Simulation summary

Crystal & Space group & Case & Theory & Remark & Result & observed \\
\hline
Heusler TiCo$_{2}$Sn & - & - & r²SCAN & - & net magnetization 0.5 Bohr magnetons per atom & saturation moment per atom = 0.49 μB (full Heusler) \\
PbSnSTe & R3m, no. 160 & (11-20) facet, 6.5 Å slab & PBE & - & valence band maximum below the vacuum level 4.2 eV & - \\
IrRhAl$_{4}$ & I4/mmm, no. 139 & Ni incorporated on the Rh sublattice (Ni$_\text{Rh}$), 1-in-4 replacement & PBE & - & lattice parameter a 6.051 Å; lattice parameter c 5.578 Å; average of the 10 shortest interatomic distances from the doping site 2.572 Å; relative change in volume per atom -0.986 % & - \\
ScAsSe$_{2}$Te & R3m, no. 160 & - & PET-OMat-S+D3(BJ) (machine-learned potential) & - & volume per atom 24 Å3/atom & - \\
InGaAl2P4 & Pm & neutral Al-on-In antisite, 32-atom cell & PBEsol & - & mean outward displacement of first-shell atoms from the defect site -0.137 Å; maximum host-atom displacement Δr$_{max}$ 0.140 Å & - \\
β-Co & - & substitutional C (C$_\text{Co}$), 1-in-27 replacement & PBEsol & doubtful & substitution energy 2.0 eV & - \\
Sn$_{3}$SiS$_{8}$ & C2/m, no. 12 & - & PBE+D3(BJ) & - & lattice parameter a 11.57 Å; b 7.142 Å; lattice parameter c 6.177 Å; density 4.168 g cm⁻³; average nearest-neighbor distance 2.441 Å; lattice parameter β (conventional cell) 90.21 ° & - \\
rock-salt PbSe & Fm-3m & (110) surface, 13.1 Å film & PBEsol & - & calculated band gap 0.7 eV & bulk PbSe (halite, Fm-3m): band gap = 0.26 eV (298 K) \\
Y$_{2}$PBr$_{2}$Cl & P4/mmm, no. 123 & - & PBE & doubtful: it includes the strain energy of another functional's geometry & heat of formation -1.6 eV per atom & - \\
In$_{3}$GaSb$_{4}$ & Cm, no. 8 & (010) facet, 6.9 Å slab & PBE & - & electron affinity (EA) 4.3 eV & - \\
Pd$_{4}$Te$_{3}$S$_{5}$ & R3, no. 146 & - & PBEsol & doubtful: it includes the strain energy of another functional's geometry & energy of mixing ΔE$_{mix}$ (reference states: PdTe$_{2}$ and PdS$_{2}$, both in space group Pa-3) 46.25 meV per atom & - \\
ScNb & P-6m2, no. 187 & (11-20) facet, 4.6 Å slab & PBE & - & average nearest-neighbor distance 2.788 Å; slab thickness between the outermost nuclei 3.239 Å; smallest interatomic separation 2.486 Å & - \\
AgCuIn$_{4}$ & I422, no. 97 & Ni incorporated on the Cu sublattice (Ni$_\text{Cu}$), 1-in-4 replacement & PBE & - & electronic density of states near the Fermi level (within about 0.4 eV) 0.379 states/eV per atom & - \\
YScTaNbO8 & P2 & - & PBEsol & - & density 6.195 g cm⁻³; average nearest-neighbor distance 1.957 Å; lattice parameter a 4.975 Å; b 5.608 Å; lattice parameter c 5.157 Å; lattice parameter β (conventional cell) 93.59 ° & - \\
LaAlO$_{3}$ & I4/mcm, no. 140 & (100) facet, 5.4 Å slab & LDA & doubtful: it includes the strain energy of another functional's geometry & surface energy per unit area 1.5 J/m^2 & - \\
AlB3N4 & P-43m & - & PBEsol & - & volume per atom 7 Å3/atom & - \\
Mg$_{2}$Mo$_{3}$O$_{8}$ & P6$_{3}$mc, no. 186 & - & PBEsol & doubtful: the cell's symmetry or starting geometry may have kept it from a lower structure & lattice parameter a 5.745 Å; lattice parameter c 10.33 Å & a = 5.763, c = 9.877 Å (293 K, diffraction) \\
Ge$_{2}$SSe & Pmc2$_{1}$, no. 26 & isolated sheet, 4-layer slab & SCAN & doubtful & electron affinity (EA) 4.0 eV & - \\
monoclinic HfO$_{2}$ & P2$_{1}$/c, no. 14 & (001) facet, 13.1 Å slab & PW91 & - & electron affinity (EA) 3.2 eV & HfO2 (phase not stated): electron affinity = 2.5 eV \\
CoAgCu & I4mm, no. 107 & (110) facet, 9.2 Å slab & LDA & - & electronic density of states near the Fermi level (within about 0.2 eV) 1.104 states/eV per atom; spin polarisation near the Fermi level -72.92 %; highest spin moment of any atom 1.658 μ_B & - \\
Sn$_{3}$GeF$_{8}$ & C2, no. 5 & - & PET-MAD-S 1.6 (machine-learned potential) & - & transverse sound velocity v$_{t}$ of the polycrystalline aggregate 1.198 km/s; θ$_{D}$ from elastic constants 153.5 K & - \\
Ag$_{2}$CuAl & Cm, no. 8 & (010) facet, 8.9 Å slab & PBEsol & - & surface energy per unit area 1.4 J/m^2 & - \\
tetragonal WSi$_{2}$ & I4/mmm, no. 139 & (110) facet, 11.3 Å slab & LDA & - & electronic density of states near the Fermi level (within about 0.2 eV) 0.453 states/eV per atom & - \\
GaAl3N4 & P3m1 & neutral Ga-on-Al antisite (site 1 of 3), 32-atom cell, from the pure elements & SevenNet-0 (machine-learned potential) & - & formation energy 1.9 eV & - \\
HfTaC2 & R-3m & (11-20) surface, 9.6 Å film & r²SCAN & - & calculated band gap 0.0 eV & - \\
SiGe$_{7}$ & P-43m, no. 215 & - & r²SCAN & - & bulk modulus B 75 GPa & - \\
YLuO$_{3}$ & P3m1, no. 156 & - & r²SCAN & - & heat of formation -3.8 eV per atom & - \\
HfTa2C3 & P-3m1 & neutral Hf vacancy, 24-atom cell, from the pure elements & PBE & - & formation energy 6.0 eV & - \\
InGa$_{2}$As$_{3}$ & Imm2, no. 44 & (010) facet, 18.3 Å slab & MS2 & - & valence band maximum below the vacuum level 5.0 eV & - \\
K$_{2}$MoO$_{4}$ & Fd-3m, no. 227 & vanadium incorporated on the Mo sublattice, dopant: V, 12.5% & PBE & - & calculated widest DOS gap near the Fermi level E$_{F}$ 4.050 eV; calculated energy gap between occupied and unoccupied states 0.000 eV & - \\
YScAl$_{4}$N$_{6}$ & Cm, no. 8 & - & r²SCAN & - & volume per atom 12 Å3/atom & - \\
skippenite (Bi$_{2}$Se$_{2}$Te) & - & - & PBE+D3(BJ) & - & calculated widest DOS gap near the Fermi level E$_{F}$ 0.540 eV; calculated energy gap between occupied and unoccupied states 0.540 eV & Bi2Se2Te (alloy, R-3m): band gap = 0.25 eV (ARPES at 10-80 K) \\